Computed values

We ran PBEsol on Ag3Sb in Pmmn and found that its unit cell dimension a is 4.812 Å, its unit-cell parameter b is 5.901 Å and its c-axis lattice parameter is 5.247 Å. As measured, it has a = 4.85, b = 5.99, c = 5.24 Å (diffraction, on the paper's own axes).